First-principles data

vdW-DF-C09 gives TaBaP$_2$ (R-3m) (remark: without LO-TO splitting) a highest-frequency Γ mode without LO–TO splitting of 358 cm-1.

Experimentally, unstrained PbSe (Fm-3m) has a zone-centre TO phonon of 5.4 meV (far-infrared reflection). LDA predicts that rock-salt lead(II) selenide (uniaxial strain ∥ [111]: -3.6%) (remark: without LO-TO splitting) has a highest-frequency Γ mode without LO–TO splitting of 69 cm-1.

GGA-PBEsol gives CrRbF$_6$ (R-3) (under biaxial strain of -1.2% in the (0001) plane) (remark: without LO-TO splitting) a highest-frequency Γ mode without LO–TO splitting of 653 cm-1.

vdW-DF2 gives NbTi$_2$Te$_2$ (I4/mmm) (remark: without LO-TO splitting) a highest-frequency Γ mode without LO–TO splitting of 227 cm-1.

GGA-PBEsol gives Mn$_3$Ge (I4/mmm) (under biaxial strain of +0.5% in the (100) plane) (remark: not the ground state; without LO-TO splitting) a highest-frequency Γ mode without LO–TO splitting of 316 cm-1.

rVV10 gives BeC$_2$ (beryllium acetylide) (P4$_2$/mnm) (remark: without LO-TO splitting) a highest-frequency Γ mode without LO–TO splitting of 1932 cm-1.

PET-OMat-S (machine-learned potential) gives OsScNaH$_6$ (F-43m) (pressure: 8 GPa) (remark: without LO-TO splitting) a highest-frequency Γ mode without LO–TO splitting of 2031 cm-1.

r²SCAN gives ordered Sc$_{0.25}$Ga$_{0.25}$Al$_{0.5}$N (Cm) (remark: without LO-TO splitting) a highest-frequency Γ mode without LO–TO splitting of 727 cm-1.

r²SCAN predicts that PbBr$_2$ (lead(II) bromide) (P4$_2$/mnm) (remark: without LO-TO splitting) has a highest-frequency Γ mode without LO–TO splitting of 150 cm-1.

PET-OMat-S (machine-learned potential) predicts that Ca8SnGeP2 (I4/mmm) (at 3 GPa) (remark: without LO-TO splitting) has a highest-frequency Γ mode without LO–TO splitting of 239 cm-1.

SevenNet-l3i5 (machine-learned potential) gives Ba4SbTe2I (I4/mmm) (remark: without LO-TO splitting) a highest-frequency Γ mode without LO–TO splitting of 100 cm-1.

MACE-MPA-0 (machine-learned potential) gives CuPtLa$_2$ (Amm2) (under biaxial strain of -3.6% in the (100) plane) (remark: without LO-TO splitting) a highest-frequency Γ mode without LO–TO splitting of 129 cm-1.

Experimentally, unstrained MgO (rocksalt, Fm-3m) has a highest zone-centre phonon of 401 cm⁻¹ (powder, IR absorption). r²SCAN predicts that MgO (magnesia) (+3% shear, axes [001] and [110]) (remark: without LO-TO splitting) has a highest-frequency Γ mode without LO–TO splitting of 399 cm-1.

PET-MAD-S 1.6 (machine-learned potential) gives LuHfZr2N (P4/mmm) (remark: without LO-TO splitting) a highest-frequency Γ mode without LO–TO splitting of 519 cm-1.

PET-OMat-S (machine-learned potential) predicts that AgInSeTe (R-3m) (remark: without LO-TO splitting) has a highest-frequency Γ mode without LO–TO splitting of 167 cm-1.

GGA-PBEsol gives RhNaTl$_2$F$_6$ (Fm-3m) (remark: without LO-TO splitting) a highest-frequency Γ mode without LO–TO splitting of 536 cm-1.

In experiments on BeO (P63mc), the highest zone-centre phonon is 1097 cm⁻¹ (bromellite, Raman). r²SCAN predicts that wurtzite BeO (P63mc) (remark: without LO-TO splitting) has a highest-frequency Γ mode without LO–TO splitting of 897 cm-1.

HISS gives MgCd2HgTe4 (P-42m) (remark: without LO-TO splitting) a highest-frequency Γ mode without LO–TO splitting of 249 cm-1.

GGA-PBEsol predicts that Ag$_6$N$_2$O$_6$SeS (R3) (remark: without LO-TO splitting) has a highest-frequency Γ mode without LO–TO splitting of 992 cm-1.

PET-OMAD-S (machine-learned potential) predicts that Cd5SnS4Se2 (P-3m1) (remark: without LO-TO splitting) has a highest-frequency Γ mode without LO–TO splitting of 243 cm-1.

GGA-PBEsol predicts that Zn$_6$HfMg (P4/mmm) (remark: without LO-TO splitting) has a highest-frequency Γ mode without LO–TO splitting of 262 cm-1.

In experiments on unstrained RuO2 (rutile, P42/mnm), the highest zone-centre phonon is 715 cm⁻¹ (B2g, highest of Raman-active modes only, Raman scattering). r²SCAN predicts that RuO2 (P42/mnm) (-0.75% biaxial strain in the (001) plane) (remark: without LO-TO splitting) has a highest-frequency Γ mode without LO–TO splitting of 730 cm-1.

GGA-PBEsol predicts that Ag$_5$Si (P-62m) (remark: without LO-TO splitting) has a highest-frequency Γ mode without LO–TO splitting of 195 cm-1.

rev-vdW-DF2 predicts that Al$_8$AuPt$_3$ (Pm-3m) (remark: without LO-TO splitting) has a highest-frequency Γ mode without LO–TO splitting of 323 cm-1.

r2SCAN+D3(BJ) gives GaCl (gallium monochloride) (C2/m) (+3.6% shear, axes [100] and [010]) (remark: without LO-TO splitting) a highest-frequency Γ mode without LO–TO splitting of 321 cm-1.

PET-OMat-S (machine-learned potential) predicts that TlRb$_2$I$_3$ (Immm) ((001) plane strained biaxially by +1.5%, remaining dimensions unchanged) (remark: without LO-TO splitting) has a highest-frequency Γ mode without LO–TO splitting of 68 cm-1.

When unstrained NiMoO4 (P2/c) is measured, the highest zone-centre phonon is 852 cm⁻¹ (polycrystal, 295 K, Raman spectroscopy). r²SCAN predicts that wolframite-type nickel molybdate (under biaxial strain of -2% in the (010) plane) (remark: not the ground state; without LO-TO splitting) has a highest-frequency Γ mode without LO–TO splitting of 859 cm-1.

r²SCAN predicts that IrTa (Cmmm) (in the unit cell of VIr) (remark: without LO-TO splitting) has a highest-frequency Γ mode without LO–TO splitting of 271 cm-1.

r²SCAN predicts that AuCo$_2$MnN (P4/mmm) (in the unit cell of MnCo$_2$CuN) (remark: without LO-TO splitting) has a highest-frequency Γ mode without LO–TO splitting of 734 cm-1.

LDA predicts that CsCuSe (Cmcm) (+2.4% uniaxial strain along [100]) (remark: without LO-TO splitting) has a highest-frequency Γ mode without LO–TO splitting of 350 cm-1.

GGA-PBEsol predicts that MgZn4SSe4 (I-4m2) (on the lattice of CdZn4SSe4) (remark: without LO-TO splitting) has a highest-frequency Γ mode without LO–TO splitting of 335 cm-1.

MACE-MPA-0 (machine-learned potential) gives ordered In$_{0.4}$Ga$_{0.6}$Sb$_{0.6}$As$_{0.4}$ (R3m) (remark: without LO-TO splitting) a highest-frequency Γ mode without LO–TO splitting of 222 cm-1.